According to DFT-PBEsol, the (110) surface of cubic SrF2 (Fm-3m) (6.1 Å film) has a nearest-neighbor distance averaged over all atoms of 2.429 Å, a slab thickness between the outermost nuclei of 4.001 Å and a minimum nearest-neighbour distance of 2.394 Å.
At the PBE+D3(BJ) level, the (10-11) face of brizziite (NaSbO3) (13.5 Å film) (remark: doubtful: it includes the strain energy of another functional's geometry) shows a surface energy σ of 1.2 J m⁻².
At the r2SCAN+rVV10 level, a neutral silicon vacancy (VSi) (next to 3 Ni and 4 Pt) in PtNiSi (P3m1, #156) (24-atom cell, from the pure elements) (remark: doubtful: it includes the strain energy of another functional's geometry) shows a formation enthalpy of 2.8 eV.
According to PET-MAD-S 1.6+D3(BJ) (machine-learned potential), AlGaB2N4 (Amm2, #38) has a formation energy of -1.0 eV per atom.
According to DFT-PBEsol, MgGeO3 (C2/m, #12) has a formation energy of -2.2 eV per atom. In experiments on MgGeO3 (phase not stated), the formation enthalpy is -1208.3 kJ/mol (298 K).
At the DFT-PBEsol level, Y2PCl3 (P4/mmm) shows a lattice parameter a of 5.471 Å and a unit-cell edge length c of 5.230 Å.
According to DFT (LDA), an ultrathin sheet of α-SnO (P4/nmm, #129) (1 layer) has a cleavage energy of 0.5 J m⁻².
At the r2SCAN+D3(BJ) level, In2GaS4 (P3m1, #156) shows a lattice parameter a of 3.904 Å and a unit-cell edge length c of 12.63 Å.
According to PBE0@PBE, an ultrathin sheet of InGaSSe (R3m, #160) (2 layers) (remark: doubtful) has a CBM depth below vacuum of 4.0 eV.
According to PET-OMat-S (machine-learned potential), PbCdTe2 (R-3m, #166) has a bulk modulus B0 of 41 GPa.
According to DFT-PBEsol, an ultrathin sheet of BiSbSe2Te (R3m, #160) (3 layers) has a calculated smallest valence-to-conduction band gap at the same k-point of 0.429 eV. In experiments on bulk BiSbSe2Te (tetradymite solid solution, R-3m), the band gap is 0.3 eV (77 K, scanning tunneling spectroscopy).
At the DFT (LDA) level, a neutral aluminum vacancy (VAl) (next to 2 As and 2 Sb) in Al5PSbAs3 (P1, #1) (30-atom cell, from the pure elements) (remark: doubtful: it includes the strain energy of another functional's geometry) shows a formation enthalpy of 3.1 eV.